First-principles data

## InTe, sheet
LDA results
calculated lowest direct bandgap: 1.318 eV

## LuAlO3 in Imma
PBE0@PBE results
calculated lowest direct bandgap: 7.108 eV

## RbMg2AsSe in I-4m2, on the lattice of RbCd2AsSe
r²SCAN+D3(BJ) results
calculated lowest direct bandgap: 1.223 eV

## SiO2 in Fd-3m, +2% biaxial strain in the (110) plane, other dimensions held
r²SCAN results
calculated lowest direct bandgap: 5.767 eV
experimental value: unstrained SiO2 (P42/mnm): optical gap 8.75 eV (single crystal, 290 K, optical absorption threshold)

## ordered Ga0.5Al0.5N in R-3m, at 3 GPa
HSE06@PBE results
calculated lowest direct bandgap: 4.288 eV

## demicheleite-(Br) (BiSBr) in Pnma, -1.2% uniaxial strain along [001]
PBE+D3(BJ) results
calculated lowest direct bandgap: 1.975 eV
experimental value: BiSBr (Pnma): smallest direct gap 2.03 eV (film, photothermal deflection spectroscopy)

## Pb2HfTiO6 in Pmm2
r²SCAN results
calculated lowest direct bandgap: 2.804 eV

## TiO2 in P3221
GGA-PBEsol results
calculated lowest direct bandgap: 3.489 eV
experimental value: TiO2 (anatase, I41/amd): smallest direct gap 3.5 eV

## Li2NbBiO6 in R3
PBE0@PBE results
calculated lowest direct bandgap: 3.581 eV

## ordered Na0.5Li0.5GaSe2 in C2221, +0.5% uniaxial strain along [010]
B3LYP results
calculated lowest direct bandgap: 3.192 eV

## ordered In0.8Al0.2As in R3m
r²SCAN results
calculated lowest direct bandgap: 0.414 eV

## CuAlCl4 in P-42c, +1% uniaxial strain along [001]
HSE06 results
calculated lowest direct bandgap: 4.656 eV
experimental value: unstrained CuAlCl4 (P-42c): optical gap 4.3 eV (powder, diffuse reflectance edge)

## Cd3SeTe2 in Imm2, +0.75% biaxial strain in the (010) plane
HSE06@PBE results
calculated lowest direct bandgap: 1.212 eV

## Zn7S4Se3 in R3m, R3m order with 14% unlike pairs
PBE0 results
calculated lowest direct bandgap: 3.183 eV

## PbZrBr6, 2D slab
HSE06@PBE results
calculated lowest direct bandgap: 4.062 eV

## MgCd2S3 in Imm2
PBEsol+D3(BJ) results
calculated lowest direct bandgap: 1.659 eV